DFT results

Formula, Symmetry, Case, Functional, Remark, Result, expt.
PdV, #221, -, r²SCAN, -, formation energy per atom -0.09 eV atom⁻¹, -
CaTe, #194, -, r²SCAN, -, a-axis lattice constant 4.454 Å; c 7.637 Å; density 4.244 g/cm3; average nearest-neighbor distance 3.203 Å; mean separation ⟨d⟩ between calcium and its 6 closest neighbors 3.203 Å, "CaTe (B1, Fm-3m): density = 4.33 g/cm³"
Mg2Cd2HgTe5, #44, -, r²SCAN, -, lowest zone-center optical phonon frequency (negative if imaginary) 23.06 cm-1; one-third of the trace of the high-frequency dielectric tensor 6.970; zero-frequency electronic refractive index (directional average) 2.640, -
Ag2CaSiTe4, I-42m, -, HSE, -, formation energy per atom -0.54 eV atom⁻¹, -
Mg2Cu, #194, -, GGA-PBEsol, -, ρλ along the c-axis 10.59 10⁻¹⁶ Ω m², -
rock-salt HfC, Fm-3m, "+1.5% uniaxial strain along [110], other dimensions held", r²SCAN, -, lowest zone-center optical phonon frequency (negative if imaginary) 395.1 cm-1; EPC constant λ 0.204; mean free path of electrons at 300 K 21.88 nm, -
In4AlP4As, #44, -, PBEsol+D3(BJ), -, theoretical bandgap energy 0.83 eV, -
ordered W0.5Mo0.5Al, #47, -, GGA-PBEsol, without LO-TO splitting, highest-frequency Γ mode without LO–TO splitting 384 cm-1, -
CsBeBr3, C2/m, -, PET-OMat-S (machine-learned potential), -, polycrystalline shear modulus in the Voigt-Reuss-Hill approximation 3.11 GPa; Hill-averaged Young's modulus 8.14 GPa; maximum zone-centre vibrational frequency of the computational cell 521.0 cm-1; Poisson's ratio (Voigt–Reuss–Hill average) 0.310; polycrystalline P-wave velocity 1.798 km/s; transverse wave speed cT in a polycrystalline solid 0.944 km/s, -
Ga7As6N, #119, -, rev-vdW-DF2, doubtful: the gap is so narrow that the bands may be crossed or inverted, theoretical bandgap energy 0.06 eV, -
Mg7Se3Te4, R3m, -, r²SCAN, -, average electron effective mass 0.24 m_e, -
MgMoPt6, #123, -, SOGGA, -, mean atomic volume 14.8 A^3/atom, -
Cd2HgS2Se, P1, -, HLE16, -, theoretical bandgap energy 1.30 eV, -
Zr8Sn3Ge, P422, -, HSE, without LO-TO splitting, highest-frequency Γ mode without LO–TO splitting 258 cm-1, -
BaMgSi3, #119, -, HSE, -, bulk modulus 52 GPa, -
Cs4Sn4BrCl11, #6, -, r²SCAN, -, one-third of the trace of the high-frequency dielectric tensor 3.436; zero-frequency electronic refractive index (directional average) 1.853, -
Hg3TeS2, #5, -, r2SCAN+rVV10, -, theoretical Eg^dir 1.262 eV, -
Hf6ZrTiPd4, I4mm, -, vdW-DF-cx, -, theoretical bandgap energy 0.00 eV, -
Ti3HfC2N2, Cmmm, -, GGA-PBEsol, -, mean atomic volume 10.2 A^3/atom, -
bcc SF6, Im-3m, at 2 GPa, LDA, -, mean atomic volume 11.5 A^3/atom, SF6 (C2/m) at ambient pressure: volume = 12.64 Å³/atom (diffraction)
NaMgAs, R-3m, -, r²SCAN, -, a-axis lattice constant 4.523 Å; c 23.47 Å; density 2.928 g/cm3; average nearest-neighbor distance 2.758 Å, -
Sr2ScPO6, #225, -, RPA@r2SCAN, -, formation energy per atom -3.13 eV atom⁻¹, -
Cd6HfO8, #225, -, r2SCAN+rVV10, -, formation energy per atom -1.74 eV atom⁻¹, -
Zr3TiV2C6, #156, fixed Ta3TiV2C6 cell, optPBE-vdW, -, N(E) within ~0.4 eV of EF 0.343 states/eV per atom, -